{"compound": "Sc3In2AlN6", "space_group": "P4mm", "system": "neutral point defect V_{In} (site 2 of 2), 48-atom cell", "method": "LAK", "net spin magnetic moment per cell [Bohr magnetons]": 3, "largest on-site spin moment [Bohr magnetons]": 0.309}
{"compound": "ordered Ta0.25Nb0.75NO", "space_group": "Cm", "method": "vdW-DF-cx", "remark": "doubtful", "hole effective mass (harmonic mean over directions) [m_0]": 1.242}
{"compound": "MoSTe", "space_group": "R3m", "system": "ultrathin sheet, 1 layer", "method": "HSE06 hybrid DFT", "theoretical band gap E_g [eV]": 1.66}
{"compound": "In3GaP4", "space_group": "P-43m", "method": "PBEsol+D3", "formation energy per atom [eV atom⁻¹]": -0.25}
{"compound": "Mo2C", "space_group": "Pbcn", "method": "DFT (PBEsol)", "lattice constant a [Å]": 4.713, "b-axis lattice constant [Å]": 6.009, "c-axis lattice parameter [Å]": 5.177, "mass per unit volume [g/cm3]": 9.239, "average nearest-neighbour interatomic distance [Å]": 2.085, "shortest nearest-neighbor distance [Å]": 2.085, "observed": "a = 4.733, b = 6.029, c = 5.205 Å (orthorhombic beta phase, 300 K, Pbcn setting, powder XRD, on the paper's own axes), density = 8.9 g/cm³ (α)"}
{"compound": "ordered Ge0.375Si0.625", "space_group": "P3m1", "system": "neutral point defect V_{Si} (site 4 of 5), 32-atom cell", "method": "HSE06@PBE", "theoretical max. energy gap near E_F [eV]": 1.037, "theoretical HOMO-LUMO energy gap ΔE_HL [eV]": 1.037}
{"compound": "SrCaSi", "space_group": "Pnma", "system": "(010) surface, 9.8 Å film", "method": "HSE06@PBE", "theoretical band gap E_g [eV]": 0.69}
{"compound": "AgCrP2Se6", "space_group": "C2", "method": "r2SCAN meta-GGA", "net magnetization [μB/atom]": 0.30}
{"compound": "Sc3Sb3SeS2Te6", "system": "ultrathin sheet", "method": "SevenNet-0 (machine-learned potential)", "remark": "doubtful: the cell and its end members may not have kept one structure", "mixing energy relative to isostructural ScSbSeTe2 and ScSbSTe2 sheets [meV atom⁻¹]": 0.809}
{"compound": "ordered Hf0.5Ti0.5Sb0.5P0.5", "space_group": "P63mc", "system": "(11-20) facet, 9.3 Å film", "method": "DFT (PBE)", "DOS near E_F (about ±0.2 eV) [states/eV per atom]": 0.542}
{"compound": "ordered Ge0.3Si0.7", "space_group": "Cm", "system": "point defect Ga_{Si} (site 5 of 7), 1 in 21", "method": "MS2", "remark": "doubtful: it includes the strain energy of another functional's geometry", "substitution energy E_sub [eV]": 0.62}
{"compound": "HfMn3Fe3Ge6", "space_group": "P2", "method": "DFT (PBEsol)", "net magnetization [μB/atom]": 0.74}
{"compound": "EuO", "space_group": "Fm-3m", "method": "DFT (PBE)", "lattice constant a [Å]": 5.057, "mass per unit volume [g/cm3]": 8.628, "average nearest-neighbour interatomic distance [Å]": 2.528, "shortest nearest-neighbor distance [Å]": 2.528, "observed": "a = 5.144 Å (298.15 K), density = 8.21 g/cm³"}
{"compound": "Mo2VReS8", "space_group": "Pmm2", "system": "neutral point defect Mo_{S} (next to 2 Mo and 1 Re), 24-atom cell, from the pure elements", "method": "optB88-vdW", "defect formation energy [eV]": 3.08}
{"compound": "Na2CdPb", "space_group": "F-43m", "method": "DFT (PBE)", "DOS near E_F (about ±0.4 eV) [states/eV per atom]": 0.244}
{"compound": "VSnS4", "space_group": "P2/m", "system": "ultrathin sheet, 1 layer", "method": "PBE+D3(BJ)", "DOS near E_F (about ±0.2 eV) [states/eV per atom]": 0.446, "spin polarization near the Fermi level [%]": 70.30, "largest on-site spin moment [Bohr magnetons]": 0.825}
{"compound": "InAuSb2", "space_group": "P3m1", "method": "DFT (PBEsol)", "lattice constant a [Å]": 4.278, "c-axis lattice parameter [Å]": 7.818}
{"compound": "Au5Sb", "space_group": "R32", "system": "point defect Si_{Sb}, 1 in 4", "method": "DFT (PBEsol)", "remark": "doubtful", "DOS near E_F (about ±0.4 eV) [states/eV per atom]": 0.288}
{"compound": "ZrGeTe", "space_group": "P4/nmm", "system": "point defect Se_{Te}, 1 in 8", "method": "DFT (PBE)", "substitution energy E_sub [eV]": -0.65}
{"compound": "Ag4WO4", "space_group": "I4/mmm", "method": "WC", "remark": "doubtful: it includes the strain energy of another functional's geometry", "formation energy per atom [eV atom⁻¹]": -0.65}
{"compound": "Ti2NbVSi8", "space_group": "C222", "method": "DFT-LDA", "DOS near E_F (about ±0.4 eV) [states/eV per atom]": 0.330}
{"compound": "W2Se3Te", "space_group": "P3m1", "system": "As substituting for Te, 1 in 4", "method": "r2SCAN+rVV10", "theoretical max. energy gap near E_F [eV]": 0.922, "theoretical HOMO-LUMO energy gap ΔE_HL [eV]": 0.000}
{"compound": "NbWS3Te", "space_group": "P3m1", "system": "neutral W-on-Nb antisite, under +0.8% of biaxial strain in the (0001) plane (on the ordered crystal's own axes), 24-atom cell, from the pure elements", "method": "rev-vdW-DF2", "defect formation energy [eV]": 0.83}
{"compound": "In2Ga2Se3Te", "space_group": "P3m1", "system": "neutral Se vacancy (site 1 of 3), 32-atom cell", "method": "r2SCAN0", "theoretical max. energy gap near E_F [eV]": 1.401, "theoretical HOMO-LUMO energy gap ΔE_HL [eV]": 1.401}